1. tetragonal barium calcium titanium oxide BaCaTi2O6 (space group P4/mmm), +1% uniaxial strain along [110]: rVV10 volume per atom 12.5 A^3/atom
2. c-zirconium oxide: GGA-PBEsol (remark: without LO-TO splitting) highest Γ-point phonon frequency 566 cm^-1 [expt.: ZrO2 (monoclinic, P21/c): highest zone-centre phonon = 753 cm⁻¹ (powder, Raman spectroscopy)]
3. orthorhombic tungsten chromium boride WCr2B3 (space group Amm2): GGA-PBE volume per atom 9.1 A^3/atom
4. tetragonal lead iron niobium oxide Pb2FeNbO6 (space group P4/mmm): revTPSS net magnetic moment μ 0.39 μB/atom
5. L21 Co2FeSn: GGA-PBEsol volume per atom 12.9 A^3/atom
6. monoclinic ordered Ga0.5Al0.5Sb (space group C2/m), +1% biaxial strain in the (001) plane: PET-OMAD-S (machine-learned potential) volume per atom 22.9 A^3/atom
7. HfPtSi (space group Pnma): GGA-PBEsol volume per atom 15.7 A^3/atom [expt.: volume = 15.91 Å³/atom (diffraction)]
8. orthorhombic yttrium metaborate (space group Ibam), +2.4% biaxial strain in the (100) plane, other dimensions held: r²SCAN electron band mass 1.09 m₀
9. hexagonal Ag-Zn compound AgZn3 (space group P-6m2), +2.4% biaxial strain in the (0001) plane: r²SCAN calculated electronic band gap 0.00 eV [expt.: unstrained Ag0.25Zn0.75 (alloy, P63/mmc): band gap = 0 eV (a metal, no gap)]
10. tetragonal Zr-Co-In compound Zr2Co2In (space group P4/mbm), +1.5% uniaxial strain along [100]: GGA-PBEsol (remark: doubtful: the k-mesh, or the interpolation on it, may be too coarse) DOS near E_F (about ±0.2 eV) 0.899 states/eV per atom
11. monoclinic HfGe2TiO8 (space group C2/m), -2% biaxial strain in the (010) plane: r²SCAN longest Ti bond length in the first coordination shell 1.970 Å, relative change in the (010) interplanar spacing 1.362 %
12. monoclinic bismuth manganese tin oxide BiMnSnO5 (space group C2/m): r²SCAN calculated E_CBM − E_VBM over the mesh k-points only (may exceed the true E_g, taken as 0 if below 0.1 eV) 0.81 eV